Computed values

compound  symmetry  system  theory  atomic volume [Å³/atom]  expt.
Ga3AgSc2  Pmm2  at 4 GPa  vdW-DF3-opt1  16.9  -
Hg4Zn2Se5Te  P3m1  -  PET-MAD-S 1.6 (machine-learned potential)  28.2  -
Sn2Ge5C  R3m  -  PET-MAD-S 1.6 (machine-learned potential)  22.3  -
Co4ScMg  F-43m  -  r²SCAN  13.5  -
XA-type CoFe2Si  -  -0.75% biaxial strain in the (001) plane  PET-OMat-S (machine-learned potential)  11.0  -
Bi5Ti2S12  C2/m  -  MACE-MPA-0 (machine-learned potential)  24.6  -
In4NPAs2  P3m1  +1.5% biaxial strain in the (10-10) plane  PBEsol  24.4  -
CdPbSTe  P3m1  -  vdW-DF3-opt2  33.8  -
RbSnP  R3m  -  PBEsol  30.7  -
chalcopyrite CdGeAs2  -  -  PET-OMAD-S (machine-learned potential)  25.0  -
Ga2PdPtTi2  P-6m2  at 8 GPa  HSE06  14.4  -
Au2Ta  P2_1/m  -  r2SCAN+D3(BJ)-ATM  17.2  -
Li4H2O2BrCl  Pm  -  vdW-DF-C09  11.9  -
Ca3AsIBr2  P4/mmm  -  PBEsol  30.2  -
PtPdGe2S4Se2  Cm  -  r2SCAN+rVV10  22.5  -
CuRh2Ta  P4/mmm  -  PBEsol  13.8  -
Sn2InPdBa  I4mm  -  r²SCAN  27.3  -
HfLiNO  Pmmn  -  r²SCAN  10.6  -
W3Ta4  I4/mmm  -  HSE06  16.9  -
rock-salt TiN  Fm-3m  -  LDA  9.1  volume 9.49 Å³/atom (diffraction)
CrBaF6  R-3m  -1% biaxial strain in the (0001) plane  r²SCAN  13.7  unstrained CrBaF6 (R-3m): volume 13.83 Å³/atom (diffraction)
GaIn5N6  P2/m  -  HSE06  12.0  -
CdPdMgBa  R3m  -  r²SCAN  28.5  -
Ca3SSe2  Immm  -  PET-OMAD-S (machine-learned potential)  24.2  -